At the r²SCAN+rVV10 level, PtTe$_5$ in Cmmm, No. 65 (under 4.5 GPa pressure) shows a maximum first-shell bond length around tellurium of 3.195 angstrom and a volumetric change of -9.007 %.
According to LDA, Zn$_5$BeSe$_6$ in P3m1, No. 156 has an orientationally averaged effective hole mass (harmonic average) of 0.281 m0.
According to HSEsol, ScNbO4 in Cmc21 (+2.4% biaxial strain in the (001) plane) has a minimum optical phonon frequency ω$_{min}$ at the Γ point (imaginary modes negative) of -53.76 cm⁻¹.
According to rVV10, TiMo2Se6 in P3m1 (-1.5% biaxial strain in the (0001) plane) (remark: without LO-TO splitting) has a top zone-centre optical mode of 326 cm⁻¹.
At the r2SCAN level, ScAsS$_2$ in C2/c, No. 15 shows an electronic DOS in a window of about ±0.2 eV centered on the Fermi energy of 0.201 states/eV per atom.
According to HSE06, antiperovskite Ba3SnO in Pm-3m has a volume per atom of 32.6 Å^3/atom. Experiment gives it a volume of 32.34 Å³/atom (diffraction).
According to SevenNet-0 (machine-learned potential), ditungsten nitride in P6$_3$/mmc, No. 194 has a formation energy per atom of -0.14 eV/atom. When W2N (face-centred cubic, Fm-3m) is measured, the formation enthalpy is -17.2 kcal/mol.
According to SevenNet-0 (machine-learned potential), Ag$_4$PdPt in Pmmm, No. 47 has a G$_{VRH}$ of 23.42 GPa, a Young's modulus (Voigt–Reuss–Hill average) of 65.76 GPa, a ν$_H$ of 0.404, a polycrystalline longitudinal sound velocity of 3.497 km s⁻¹, a v$_t$ (polycrystal) of 1.403 km s⁻¹ and an elastic Debye temperature θ$_D$ of 183.8 K.
According to rev-vdW-DF2, AuCs$_3$Br$_2$ in I4/mmm, No. 139 has a volume per atom of 48.7 Å^3/atom.
At the B3PW91 level, CsNa$_4$I$_5$ in Immm, No. 71 shows a calculated band gap of 4.77 eV.
At the r2SCAN level, Zr4SnGe in Imma shows a minimum optical phonon frequency ω$_{min}$ at the Γ point (imaginary modes negative) of 74.31 cm⁻¹.
At the HSE06 level, Hf2VS3Se3 in R3 shows an electronic DOS in a window of about ±0.2 eV centered on the Fermi energy of 0.262 states/eV per atom, an electron spin polarization in an energy window around E$_F$ of 56.42 % and a max. atomic spin moment m$_s$ of 1.597 μB.
At the PET-OMat-S+D3(BJ) (machine-learned potential) level, CdAg$_2$GeS$_3$Se in Cm, No. 8 shows a G$_{VRH}$ of 14.54 GPa, a Young's modulus (Voigt–Reuss–Hill average) of 40.09 GPa, a ν$_H$ of 0.378, a polycrystalline longitudinal sound velocity of 3.812 km s⁻¹, a v$_t$ (polycrystal) of 1.687 km s⁻¹ and an elastic Debye temperature θ$_D$ of 198.2 K.
According to HISS, face-centered cubic gold (uniaxial [001] strain of -1.5%) has a volume per atom of 17.5 Å^3/atom. Measurements on unstrained Au (Fm-3m) find a volume of 16.88 Å³/atom (293 K, diffraction).
According to HSE06@PBE, Mg$_2$CaSb$_2$ in P$\bar{3}$m1, No. 164 (under 8 GPa pressure) has a calculated direct gap E$_g$,dir of 2.052 eV.
At the r2SCAN level, PdTiZr in P4/nmm, No. 129 shows an electronic DOS in a window of about ±0.2 eV centered on the Fermi energy of 0.796 states/eV per atom, a Drude plasma energy ħω_p averaged over directions of 4.052 eV, a ħω_p,ab of 4.338 eV, an unscreened plasma frequency along c of 3.408 eV, a ρ$_{0λ}$ averaged over transport directions of 12.77 10⁻¹⁶ Ω m² and a ρλ perpendicular to the c-axis of 11.71 10⁻¹⁶ Ω m².
At the r2SCAN level, Mg2CdS3 in Cc shows a maximum phonon frequency at Γ (simulation cell) of 348.8 cm⁻¹ and a mixing energy relative to CdS and MgS in the F$\bar{4}$3m structure of -0.966 meV per atom.
According to r2SCAN, AuScTe$_2$ in R3m, No. 160 has a volume per atom of 29.0 Å^3/atom.
According to B3LYP, MgAgCsTe$_2$ in I$\bar{4}$m2, No. 119 (uniaxial [100] strain of +1.5%) has a calculated direct gap E$_g$,dir of 2.870 eV.
According to r2SCAN, InZn2 in R-3m has a formation energy per atom of 0.17 eV/atom.
According to TM, LaMn2Si2 in I4/mmm has an electronic DOS in a window of about ±0.2 eV centered on the Fermi energy of 0.623 states/eV per atom, an electron spin polarization in an energy window around E$_F$ of -23.59 % and a max. atomic spin moment m$_s$ of 2.024 μB. Experimentally, it has an ordered moment of 2.74 μB (for Mn, 4.2 K, neutron powder diffraction).
According to SOGGA, cubic perovskite SrFeO3 in Pm-3m (+3% biaxial strain in the (110) plane) has a minimum optical phonon frequency ω$_{min}$ at the Γ point (imaginary modes negative) of 128.3 cm⁻¹.
At the PET-OMat-S (machine-learned potential) level, Al2B in P-3m1 (remark: without LO-TO splitting) shows a top zone-centre optical mode of 975 cm⁻¹.
According to r2SCAN, cubic perovskite caesium magnesium chloride in Pm$\bar{3}$m, No. 221 has a volume per atom of 26.2 Å^3/atom.